According to r2SCAN, HfZnGe2 (P4/nmm) has a density of 9.56 g/cm³, an energy above competing phases of 6 meV/atom, a cohesive energy of 4.25 eV/atom and a states at Fermi level of 0.15 per eV per atom.

At the HSE06 level, Al2S3 (R-3c) shows a computed band gap of 3.37 eV. In experiments on Al2S3 (P61), the band gap is 4.1 eV.

At the r2SCAN+rVV10 level, a (116)-oriented surface of chalcopyrite ZnSiSb2 shows a surface energy of 0.76 J/m2.

According to r2SCAN, Li2CaI4 (P4122) has a bulk modulus of 17 GPa.

At the the relaxation of a second structure type (r2SCAN) level, AsTe (Fm-3m) shows a computed change of the functional's gap to the zinc-blende form of 0.00 eV and a change of volume to the zinc-blende form of 39.5 %.

According to r2SCAN+U, Zn2V4O9 (P-1) has a density of 5.26 g/cm³ and an energy above competing phases of 59 meV/atom.

At the r2SCAN level, a (10-11)-oriented surface of Ti5NbFe4 (R-3m) (spin polarisation off) shows a surface energy of 2.35 J/m2.

According to r2SCAN, SrCo4B4 (P4_2/n) has a bulk modulus of 199 GPa.

At the r2SCAN level, SrMg2H6 (P4/mmm) shows a computed least direct gap of 3.27 eV.

At the r2SCAN level, a (111)-oriented surface of GeSi7 (P1) shows a surface energy of 1.52 J/m2.

According to the RPA on the bulk modulus (on r2SCAN's orbitals), orthorhombic bismuth metasilicate (Cmc2_1) has a bulk modulus by the RPA of 80 GPa. Measurements on Bi2SiO5 (monoclinic ferroelectric, Cc) find a bulk modulus of 69 GPa (300 K, high-pressure synchrotron powder XRD).

According to r2SCAN, FeZn (P4/nmm) has a largest atomic moment of 2.75 μB, a magnetisation of 0.00 T, a size of the spin polarisation at Fermi level of 0.00 % and a lead of parallel spins over the best other order of -54 meV per magnetic atom.

At the r2SCAN level, CrOs3 (P6_3/mmc) shows a formation energy of 0.06 eV/atom.

According to derived from the RPA on the spins' coupling (on r2SCAN+U's orbitals), MgCrVO4 (Imma) has a lead of the best antiparallel order over parallel spins by the RPA of 28 meV per magnetic atom.

According to spin-polarised G₀W₀@HSE06 (with r2SCAN+U's spin-orbit coupling added), copper(II) metavanadate (CuV2O6) (P-1) has a splitting of the conduction edge between the spins by G0W0 from HSE06 with spin-orbit coupling of 0.38 eV, a band gap by G0W0 from HSE06 with spin-orbit coupling of 4.05 eV and a margin from the conduction edge up to the lowest empty d level by G0W0 from HSE06 with spin-orbit coupling of 0.00 eV.

According to a photovoltaic cell's simulation (drift-diffusion, with HSE06's gap and AMSET on r2SCAN's bands), CuInSnSe4 (I-4) has a cell efficiency under the laser at 638 nm of 33.6 %, a fill factor under the laser at 638 nm of 81 %, a short-circuit current per watt under the laser at 638 nm of 485 mA/W and an open-circuit voltage under the laser at 638 nm of 0.85 V.

According to G0W0 with spin-orbit coupling, AgCdAlTe3 (Cc) has a computed band gap of 1.76 eV.

According to r2SCAN, the (20-1) surface of La3Ge2Si2 (C2/m) has a surface energy of 1.09 J/m2.

According to r2SCAN, Th2B2C3 (Pnnm) has a magnetic moment of 0.00 μB/atom.

At the HSE06 level, α-tricalcium dinitride shows a computed least direct gap of 2.09 eV. Measurements on it find a band gap of 1.55 eV (α, anti-bixbyite).

According to r2SCAN+U, NdFeO3 (Pnma) has a formation energy of -2.81 eV/atom. In the lab, it shows a formation enthalpy of -1362 kJ/mol (298.15 K).

According to PBEsol+DMFT at 600 K with a fixed double counting, paramagnetic, Fe6Si2B (P-62m) has a paramagnet's gap by DMFT of 0.0 eV, a largest instantaneous local moment along one axis by DMFT of 2.15 μB and a paramagnet's largest lasting local moment along one axis by DMFT of 1.54 μB.

At the r2SCAN+U level, V8O15 (P-1) shows a shear modulus of 102 GPa and a Young's modulus of 263 GPa.

At the r2SCAN+U level, gadolinium orthochromite (GdCrO3) (Pnma) (remark: the magnetic order is undecided) shows a largest atomic moment of 6.85 μB, a magnetisation of 0.00 T and a lead of parallel spins over the best other order of -25 meV per magnetic atom.